Computed values

[DFT-r2SCAN] LiSi2BN4 (Pmn21): cell volume per atom = 8.3 Å³/atom
[r2SCANh] baddeleyite-type TiO2 (P21/c): cell volume per atom = 9.6 Å³/atom [observed: volume = 8.68 Å³/atom (diffraction)]
[r2SCAN+rVV10] HgMg3S8 (R-3, no. 148): cell volume per atom = 19.5 Å³/atom
[rev-vdW-DF2] Sb3Te2 (R-3m, no. 166): cell volume per atom = 31.6 Å³/atom
[DFT-r2SCAN] Ag4AsSe4Cl (I-4): cell volume per atom = 24.5 Å³/atom
[DFT-r2SCAN] Sn2CaSrO6 (R-3, no. 148): cell volume per atom = 14.0 Å³/atom
[PBE0] Cs4Mg3Br4Cl6 (Cmce): cell volume per atom = 33.5 Å³/atom
[DFT-r2SCAN] Si7S4 (I-42m, no. 121): cell volume per atom = 23.2 Å³/atom
[DFT-r2SCAN] Ta2SrO6 (Pnma, no. 62): cell volume per atom = 13.2 Å³/atom [observed: volume = 13.12 Å³/atom (diffraction)]
[DFT-r2SCAN] SnHf2O6 (P21/c, no. 14): cell volume per atom = 11.7 Å³/atom
[DFT-r2SCAN] VAl2LiN4 (Cmmm, no. 65): cell volume per atom = 8.4 Å³/atom
[DFT-r2SCAN] SnGa2ZnN4 (I-42m, no. 121): cell volume per atom = 12.4 Å³/atom
[DFT-r2SCAN] ZrHfMgN3 (C2/m, no. 12): cell volume per atom = 11.4 Å³/atom
[DFT-PBEsol] GaHf3N (Cmcm, no. 63): cell volume per atom = 16.0 Å³/atom
[DFT-r2SCAN] V2Cd3O8 (P21/c, no. 14): cell volume per atom = 14.4 Å³/atom
[DFT-r2SCAN] NbN (Fm-3m, no. 225): cell volume per atom = 10.7 Å³/atom [observed: volume = 10.47 Å³/atom (diffraction)]